[GGA-PBEsol] Al4PdY5 (P4/mmm), neutral Y-on-Al antisite defect (Y_Al) (8-fold site), pure-element reservoirs, 40-atom supercell: formation energy = 1.65 eV
[RPA@r2SCAN] ordered AlSi0.5Ge0.5O3 (P31m): energy of mixing from AlGeO3 and AlSiO3 in the P-31m structure = -8.929 meV/atom
[SevenNet-l3i5 (machine-learned potential)] In2Se3Y7 (C2/m): bulk modulus = 53 GPa
[r2SCAN-L] La2Pt4Zn3Al (P-4m2): density of states within about 0.4 eV of the Fermi level = 0.596 states/eV per atom
[r²SCAN] BeCu3S4 (P-43m): density = 4.125 g/cm³, mean distance to the nearest neighbour = 2.147 Å, lattice constant a = 5.092 Å, mean distance from Be to its 4 nearest neighbours = 2.088 Å, mean distance from Cu to its 4 nearest neighbours = 2.246 Å
[PET-OMat-S (machine-learned potential)] CoGe4Ni7 (Pm), neutral missing Ni atom (V_Ni) (site 3 of 7), pure-element reservoirs, 24-atom supercell: formation energy = 0.59 eV
[MACE-MPA-0 (machine-learned potential)] Cs2IrClBr5 (I4mm), (100) surface, 7.4 Å film: surface energy = 0.08 J/m²
[PET-OMat-S (machine-learned potential)] LaPt2ScZr (F222): bulk modulus = 101 GPa
[r²SCAN] Au3Pd4Ta2 (C2/m), (100) surface plane, slab thickness = 8.4 Å: work function = 4.07 eV
[r²SCAN] Co2IrMo (P4/mmm), neutral Co-on-Mo antisite defect (Co_Mo), pure-element reservoirs, 32-atom supercell: formation energy = 0.19 eV
[DFT-LDA] orthorhombic Cu2GeSe3 (Imm2), (010) surface, 17.5 Å film: density of states within about 0.2 eV of the Fermi level = 0.127 states/eV per atom
[GGA-PBEsol] Hf2MoSi2Ta (Pmn21), (100) surface plane, slab thickness = 5.3 Å: density of states within about 0.2 eV of the Fermi level = 0.882 states/eV per atom
[RS-DDH] huntite-type Al3B4ErO12, neutral missing B atom (V_B) (site 1 of 2), supercell size: 40 atoms: net spin moment of the cell = 9 μB, largest spin moment on one atom = 2.977 μB
[HSE] Cl2F2Tc (Cmmm), neutral Cl-on-Tc antisite defect (Cl_Tc), supercell size: 30 atoms: density of states within about 0.4 eV of the Fermi level = 0.463 states/eV per atom
[TM] ordered In0.5Ga0.5As0.375Sb0.625 (P1), S on the As site (S_As) (site 2 of 2), site fraction 1/6 (remark: doubtful: it includes the strain energy of another functional's geometry): substitution energy = -0.23 eV
[HSE] C15 Fe2Yb (Fd-3m), Ni on the Fe site (Ni_Fe), site fraction 1/16: density of states within about 0.4 eV of the Fermi level = 0.702 states/eV per atom, spin polarisation near the Fermi level = -73.10 %, net spin moment of the cell = 36.65 μB, largest spin moment on one atom = 2.796 μB
[HSE] B2Fe5Si (I4/mcm), Mg on the Si site (Mg_Si), site fraction 1/4: density of states within about 0.4 eV of the Fermi level = 0.270 states/eV per atom, spin polarisation near the Fermi level = -28.25 %, net spin moment of the cell = 51.26 μB, largest spin moment on one atom = 2.870 μB
[rVV10] Mo4Se10Ta (P1), vanadium on the Mo site (site 3 of 4), site fraction 1/8: density of states within about 0.4 eV of the Fermi level = 0.387 states/eV per atom, spin polarisation near the Fermi level = -1.88 %, net spin moment of the cell = 0.961 μB, largest spin moment on one atom = 0.524 μB
[r²SCAN] Cu3PdSn4Sr2 (P-4m2), neutral missing Cu atom (V_Cu) (4-fold site), supercell size: 30 atoms: mean outward shift of the defect site's first shell of neighbours = -0.053 Å, largest shift of a host atom = 0.127 Å
[r2SCAN+SOC] IrRu5V2 (Amm2), neutral Ru-on-vanadium antisite defect (Ru_V) (site 2 of 2), supercell size: 32 atoms: density of states within about 0.4 eV of the Fermi level = 1.032 states/eV per atom
[GGA-PBEsol] hcp elemental iron, Zr substitutional (Zr_Fe), site fraction 1/36 (remark: doubtful): lattice constant a = 2.452 Å, lattice constant c = 3.902 Å, mean distance from the doped site to its 12 nearest neighbours = 2.531 Å, change in volume per atom = 3.539 %
[HLE17] chalcopyrite AgAlS2 (I-42d), Ir substituting for Ag, 1 in 10: calculated widest gap near the Fermi level = 0.864 eV, calculated gap between filled and empty levels = 0.864 eV; vs lab value: undoped AgAlS2 (I-42d): band gap = 3.13 eV (single crystal, room-temperature gap)
[rev-vdW-DF2] Mo2NbSe5Te3Ti (Pm): volume = 22.9 Å³ per atom
[r²SCAN] FePtRh2 (P4/mmm), neutral Rh-on-Pt antisite defect (Rh_Pt), supercell size: 32 atoms: mean outward shift of the defect site's first shell of neighbours = -0.015 Å, largest shift of a host atom = 0.016 Å